Task: estimate the r2SCAN result for Cu<sub>6</sub>RhIr (P-6m2).
Answer: V/N 12 A^3/atom

Q: What does AM05 give for TaNb2C3 (P-3m1)?
A: The V/N is 11 A^3/atom.

Task: estimate the LAK result for calcite-type NaNO<sub>3</sub>.
Answer: V/N 12 A^3/atom
Experimentally, it has a volume of 12.48 Å³/atom (293 K, diffraction).

Task: estimate the r2SCAN result for BiMgK (P4/nmm).
Answer: V/N 34 A^3/atom